Computed values

Formula & Space group & Case & Functional & Remark & Result & lab value \\
\hline
BiNi₆V & P4/mmm & -1% isotropic strain within the (001) plane & WC & doubtful: the average over energy may be far from the value at the Fermi level itself, and can even change the other way & DOS within ~0.2 eV of E_F 0.815 states/eV per atom & - \\
WSe₃ (tungsten triselenide) & Pm3̄m & +2.4% isotropic strain within the (001) plane & r2SCAN+SOC & doubtful & ΔE vs. the undeformed cell 16.75 meV per atom & - \\
Y₂SiS & P4/mmm & keeping the Y₂SiSe lattice & DFT (r2SCAN) & - & mean distance to the closest neighbouring atom 2.896 angstrom; mean distance d_avg of the 6 nearest atoms from the S site 2.904 angstrom & - \\
tungstenite (tungsten disulfide) & P6₃/mmc & ε_[112̄0] = +2%, uniaxial & PBEsol on HSE06 bands+SOC & - & direction-averaged μ_e at 300 K 288.5 cm²/Vs; longitudinal electron mobility (parallel to stress, 300 K) 408.0 cm²/Vs; mean transverse electron mobility (⊥ to the loading axis, 300 K) 228.7 cm²/Vs; μ_p at 300 K (isotropic average) 1048 cm²/Vs; μ_h along the stress axis at 300 K 1403 cm²/Vs; average μ_h normal to the stress axis at 300 K 871.1 cm²/Vs & - \\
AlB2-type HfB2 & P6/mmm & +1.5% uniaxial strain along [11-20] & MN12-SX & - & calculated band gap 0.00 eV & unstrained HfB2 (P6/mmm): band gap 0 eV (a metal, no gap) \\
Fe₂Nb₅Ta & I4/mmm & - & DFT-LDA & - & cell volume per atom 15.4 Å3/atom & - \\
Sn₂SSeTe₂ & P3m1 & - & optB86b-vdW & - & cell volume per atom 27.4 Å3/atom & - \\
Al₂CuLiSe₄ & I4̄ & - & vdW-DF2 & without LO-TO splitting & top zone-centre optical mode 350 cm-1 & - \\
Zr₂CaSrN₄ & P4mm & - & hybrid DFT (HSE06) & - & minimum optical phonon frequency ω_min at the Γ point (imaginary modes negative) -75.15 cm-1 & - \\
V₂HfSrO₈ & C2/m & ε_[001] = -0.75%, uniaxial & HSE06+BSE & - & binding energy E_b of the lowest-energy direct exciton 1.364 eV; energy of the first bright exciton 3.449 eV; n at 589 nm including e–h interaction 2.035 & - \\
CoSi2 & P4/mmm & - & r2SCAN+SOC & - & DOS within ~0.2 eV of E_F 0.428 states/eV per atom; highest spin magnetic moment among all atomic sites 0.478 μB; magnitude of the largest atomic orbital magnetic moment 0.017 μB & - \\
wurtzite GaP & P63mc & +1.6% uniaxial strain along [11-20] & MS1 & - & cell volume per atom 20.8 Å3/atom & unstrained GaP (F-43m): volume 20.24 Å³/atom (diffraction) \\
Hg₂MgSe₃ & Cmc2₁ & - & BLYP & - & cell volume per atom 31.3 Å3/atom & - \\
MnHf₃P₄ & P3m1 & - & r2SCAN+rVV10 & - & cell volume per atom 16.2 Å3/atom & - \\
SnAgLa & P6₃mc & - & PET-MAD-S 1.6 (machine-learned potential) & - & minimum optical phonon frequency ω_min at the Γ point (imaginary modes negative) 66.79 cm-1 & - \\
AgIn & P-1 & - & DFT (r2SCAN) & - & cell volume per atom 21.3 Å3/atom & - \\